Computed values

When Au1 P1 Te2 (Pm) is calculated with HSE06+D3(BJ), the calculated bandgap energy is 0.00 eV.
When Fe1 Pd3 Pt5 (Imm2) (↑↓↑↓ spin stacking of (001) planes) is calculated with HSE06, the density of states within about 0.4 eV of the Fermi energy is 0.602 states/eV per atom and the largest local magnetic moment (spin contribution) is 3.875 μ_B.
We ran rVV10 on P1 Sb1 Zn1 (P3m1) and found that its density of states within about 0.2 eV of the Fermi energy is 0.373 states/eV per atom and its mean magnitude of the group velocity on the Fermi surface is 8.415 10⁵ m/s.
When Pu2C3-type yttrium sesquicarbide (-3% [110] uniaxial strain, lateral dimensions fixed) is calculated with PET-OMat-S (machine-learned potential), the energy difference ΔE with respect to the unstrained lattice is 7.499 meV per atom and the uniaxial stress (+ tensile, − compressive) is -6.423 GPa.
When CaMgC2N4 (R-3m) is calculated with r²SCAN, the orientationally averaged effective hole mass (harmonic average) is 1.108 m0, the shear modulus (VRH average) is 21.94 GPa, the VRH Young's modulus is 60.82 GPa, the C11 is 115.1 GPa and the C12 is 47.03 GPa.
We ran r²SCAN on BaCrF6 (Fm-3m) (on the lattice of SrCrF6) and found that its total magnetic moment per atom is 0.25 Bohr magnetons per atom.
We ran HSE06 on As1 S3 Sn1 (R3̄) and found that its calculated bandgap energy is 1.51 eV.
When Ga5N2PSb2 (R3m) (on the lattice of Ga5N2PAs2) is calculated with r²SCAN, the density of states within about 0.2 eV of the Fermi energy is 0.151 states/eV per atom.
When Ba1 O7 Si2 Zn2 (Cmcm) (+4.5% [100]/[001] shear strain) is calculated with r²SCAN, the onset energy of strong light absorption (abs. coeff. 10/μm) is 5.781 eV, the reflectivity R(λ = 589 nm) is 6.951 %, the RI at 589 nm is 1.716, the extinction coefficient at 589 nm is 0.000, the RI at 193 nm is 1.941 and the extinction coefficient at 193 nm is 0.250.
We ran r2SCAN+rVV10 on Pb2CdBeS4 (P3m1) and found that its orientationally averaged effective hole mass (harmonic average) is 1.064 m0.
When Be1 Cd2 Mg3 Se6 (P3m1) is calculated with HSE06, the calculated smallest valence-to-conduction band gap at the same k-point is 2.299 eV.
We ran PBEsol on Co1 N5 Zr4 (I4/m) (↑↓↑↓ spin stacking of (110) planes) and found that its atomic volume is 11.4 Å^3/atom.
We ran TASK on B7N4P3 (I-4m2) (remark: doubtful) and found that its orientationally averaged effective hole mass (harmonic average) is 0.299 m0.
When CuAu-ordered GaP₀.₅As₀.₅ ((001) plane strained biaxially by +1%) is calculated with HSE06@PBE, the calculated bandgap energy is 1.77 eV. Experiment gives unstrained GaP0.5As0.5 (alloy, F-43m) a band gap of 2.0 eV (300 K).
We ran PBEsol on F1 Ge1 O3 Pb1 Tl1 (P6̄m2) and found that its orientationally averaged effective hole mass (harmonic average) is 1.114 m0.
We ran OFR2 on Fe4 Ni1 (I4/m) (remark: doubtful: the average over energy may be far from the value at the Fermi level itself, and can even change the other way) and found that its density of states within about 0.2 eV of the Fermi energy is 0.790 states/eV per atom.
When F5 Mg1 V1 (C2/c) is calculated with PBEsol+DMFT, the largest long-lived d-shell local moment in the paramagnetic state is 1.963 μ_B and the maximum instantaneous local moment of a d shell is 2.068 μ_B.
When Cl5 La2 Na2 Sb1 (I4/mmm) is calculated with GW (G0W0 from HSE06), the calculated bandgap energy is 0.86 eV.
We ran PET-OMat-S (machine-learned potential) on Ca1 Ir1 Ni1 (Imma) and found that its shear modulus (VRH average) is 59.67 GPa, its VRH Young's modulus is 154.9 GPa, its Voigt-Reuss-Hill Poisson ratio ν_VRH is 0.298, its polycrystalline longitudinal elastic wave velocity v_l is 4.639 km s⁻¹, its transverse acoustic velocity v_T in polycrystalline form is 2.489 km s⁻¹ and its Debye temperature from elastic constants is 323.6 K.
When BaPbTaNbO6 (F-43m) is calculated with SCAN+rVV10, the formation energy is -2.74 eV/atom.
We ran HSE06+D3(BJ) on C₄H₅N₂O₃P (P2₁/c) (pressure: 2 GPa) and found that its calculated smallest valence-to-conduction band gap at the same k-point is 3.844 eV.
When chalcopyrite cadmium tin arsenide (I4̄2d) ((001) plane strained biaxially by +1.5%) is calculated with r²SCAN, the strain perpendicular to the (001) plane is -1.760 %.
When Bi1 Li1 Sr1 (P6̄m2) is calculated with PBEsol, the calculated smallest valence-to-conduction band gap at the same k-point is 0.415 eV.
We ran HSE06 on ZrRuCoGa (F-43m) and found that its lowest optical-branch frequency at the BZ center (negative for an imaginary mode) is 195.1 cm-1.
When LaAgF4 (P4/mmm) is calculated with PET-MAD-S 1.6 (machine-learned potential), the atomic volume is 15.8 Å^3/atom.
When Pb3 S4 Sn1 (Cmmm) (pressure: 3 GPa) is calculated with r²SCAN, the longest S bond length in the first coordination shell is 2.957 angstrom and the volume change is -4.809 %.
When Li2 S4 W1 (I4̄2m) is calculated with rev-vdW-DF2, the atomic volume is 24.1 Å^3/atom.
We ran PET-OMAD-S (machine-learned potential) on o-Ni₄B₃ (pressure: 6 GPa) and found that its atomic volume is 8.0 Å^3/atom. Experiment gives Ni4B3 (Pnma) at ambient pressure a volume of 8.36 Å³/atom (diffraction).
We ran r²SCAN on ordered RuSi₀.₅Ge₀.₅ (P3̄m1) and found that its calculated bandgap energy is 0.00 eV. Experiment gives RuSi0.5Ge0.5 (alloy, P213) a band gap of 0.2 eV (electrical transport).
When ordered VSe₀.₂₅Te₁.₇₅ (P3m1) is calculated with r2SCAN+rVV10, the formation energy is -0.45 eV/atom.
We ran SevenNet-l3i5 (machine-learned potential) on Co3 Ni1 (Pmmn) and found that its atomic volume is 10.8 Å^3/atom.
We ran SevenNet-l3i5 (machine-learned potential) on Au1 F6 Li1 Na1 (P3̄1c) and found that its lowest optical-branch frequency at the BZ center (negative for an imaginary mode) is 42.37 cm-1.